{"compound": "nickel", "space_group": "Fm-3m, cubic", "method": "rev-vdW-DF2", "cell volume per atom [A^3/atom]": 10.7, "observed": "volume = 10.94 Å³/atom (diffraction)"}
{"compound": "Ta4AlC3", "space_group": "P63/mmc", "method": "DFT (PBEsol)", "cell volume per atom [A^3/atom]": 12.6, "observed": "volume = 12.64 Å³/atom (293 K, diffraction)"}